DFT results

SevenNet-l3i5+D3(BJ) (machine-learned potential) run on ordered Rb0.5Li0.5I0.5Br0.5 (space group R3m, No. 160) finished: formation energy per atom = -1.68 eV per atom
PBEsol run on Ge3NiPt5Si (space group Amm2, No. 38), uniaxial strain ∥ [100]: -3% finished: near-Fermi-level density of states (DOS, window half-width ≈ 0.2 eV) = 0.428 states/eV per atom, strain energy = 9.342 meV per atom, applied uniaxial stress (σ > 0 for tension) = -6.394 GPa
PBE run on HfN5Nb4 (space group I4/mmm, No. 139), P = 6 GPa finished: near-Fermi-level density of states (DOS, window half-width ≈ 0.2 eV) = 0.370 states/eV per atom
PET-OMAD-S+D3(BJ) (machine-learned potential) run on GaSSeTl (space group P-6m2, No. 187), +2% strain along the [1-100] axis, no transverse cell relaxation finished: strain energy = 2.443 meV per atom, applied uniaxial stress (σ > 0 for tension) = 1.548 GPa
EAM (force field) run on Co3Fe2Ni2Pt (space group Pmmm, No. 47), under biaxial strain of -2% in the (001) plane finished: average volume per atom = 11.3 Å³ per atom
PBEsol run on Ba2I6NaTl (space group P4/mmm, No. 123) finished: formation energy per atom = -1.33 eV per atom
r²SCAN+D3(BJ)-ATM run on ordered Ca0.5Sr0.5TiO3 (space group Amm2, No. 38) finished: average volume per atom = 11.7 Å³ per atom
LDA run on BrIn, atomically thin sheet finished: electron affinity (EA) = 2.95 eV
LDA run on InO6RbZr2 (space group I-42m, No. 121) finished: hole effective mass (harmonic mean over directions) = 1.391 m_0
PBE run on ZnSn2O3, sheet finished: avg. NN distance r_NN = 2.136 Å, thickness d from the bottommost to the topmost atom = 2.309 Å, unit cell dimension a = 5.509 Å, length of lattice vector b = 16.62 Å, average distance from the Zn site to its 4 nearest neighbors = 2.014 Å
PBEsol run on ordered Hf0.5Ti0.5WSi2 (space group Pm, No. 6) finished: average volume per atom = 14.8 Å³ per atom
LAK run on Ge3Pb (space group P-6m2, No. 187) (remark: doubtful: it includes the strain energy of another functional's geometry) finished: formation energy per atom = 0.19 eV per atom
PBE run on MoN2Nb (space group P-3m1, No. 164) finished: near-Fermi-level density of states (DOS, window half-width ≈ 0.2 eV) = 0.385 states/eV per atom, average Fermi velocity = 6.147 10⁵ m/s
PBE+U run on Co3Cs2K2O5 (space group P-1, No. 2) finished: unit cell dimension a = 6.280 Å, length of lattice vector b = 8.920 Å, c lattice constant = 9.077 Å
GW (G0W0@PBEsol) run on Ge3Si2Sn (space group I-4m2, No. 119) finished: calculated band gap = 0.62 eV
PBEsol run on H2KO3PTe (space group Cm, No. 8) finished: crystallographic density D_x = 3.162 g/cm^3, avg. NN distance r_NN = 1.568 Å, unit cell dimension a = 6.661 Å, length of lattice vector b = 6.381 Å, c lattice constant = 6.429 Å, angle between the a and c axes of the conventional cell = 107.8 deg
CHGNet 0.3.0 (machine-learned potential) run on Co3O4 (space group Fd-3m, No. 227), under biaxial strain of +4.5% in the (001) plane finished: lowest Γ-point phonon frequency excluding acoustic modes (imaginary reported as negative) = 100.6 cm-1
r2SCAN run on Ge3Si7Sn2 (space group Cm, No. 8) finished: calculated band gap = 0.00 eV
PBE run on CuInGeS4 (space group I-4), +2.4% biaxial strain in the (001) plane finished: conduction-band effective mass = 0.19 m_0
PBE0@PBE run on GeO6Si2 (space group C222, No. 21), under biaxial strain of -1.6% in the (001) plane finished: calculated lowest direct bandgap = 7.360 eV
WC run on CrFeO3 (space group R-3, No. 148) finished: net magnetization = 0.40 μ_B/atom
PBEsol run on WC-type TeZr (remark: doubtful) finished: near-Fermi-level density of states (DOS, window half-width ≈ 0.2 eV) = 0.130 states/eV per atom
PBE run on C3Ge3Nb2Pb4 (space group P3m1, No. 156) finished: formation energy per atom = 0.65 eV per atom
WC run on Sn (space group P4/nmm, No. 129), uniaxial strain ∥ [001]: -2% finished: near-Fermi-level density of states (DOS, window half-width ≈ 0.4 eV) = 0.571 states/eV per atom
HSE06 run on GaO3Sc (space group Cm, No. 8), at the lattice parameters of GaAlO3 finished: calculated band gap = 5.24 eV
PBEsol run on F4FeMg (space group Cmmm, No. 65) (remark: without LO-TO splitting) finished: highest Γ-point phonon frequency = 509 cm-1
PBE run on PtNi3Ga4 (space group R3) finished: unit cell dimension a = 6.719 Å, c lattice constant = 8.269 Å, crystallographic density D_x = 10.02 g/cm^3, avg. NN distance r_NN = 2.447 Å, minimum first-shell coordination distance d_min of Ni = 2.434 Å, maximum first-shell bond length around nickel = 2.934 Å
LDA run on zinc-blende CGe (space group F-43m, No. 216) finished: formation energy per atom = 0.38 eV per atom
r2SCAN run on cubic CrLaO3 (remark: not the ground state) finished: highest spin magnetic moment among all atomic sites = 2.714 μB [measured: CrLaO3 (Pnma): ordered moment = 2.8 μB (powder, for Cr, neutron diffraction)]
PBEsol run on O2Ti (space group Fd-3m, No. 227) finished: direction-averaged optical dielectric constant = 3.226, n_∞ (orientational average) = 1.796, optical anisotropy Δn (n_e − n_o) = 0.000 [measured: O2Ti (phase not stated): refractive index = 2.9 (at 488 nm, 298 K); O2Ti (rutile, P42/mnm): electronic permittivity = 7.37 (weighted mean over directions), size of the birefringence = 0.287 (at 589 nm)]
LDA run on Be (space group P6_3/mmc, No. 194), P = 16 GPa finished: c-axis resistivity scaling figure of merit (ρ_0λ) = 24.45 10⁻¹⁶ Ω m²
r2SCAN run on ordered Hf0.25Zr0.25Ti0.5O2 (space group C222, No. 21), under biaxial strain of -1% in the (100) plane finished: strain energy = 1.772 meV per atom, mean in-plane stress σ_∥ (positive = tensile) = -2.117 GPa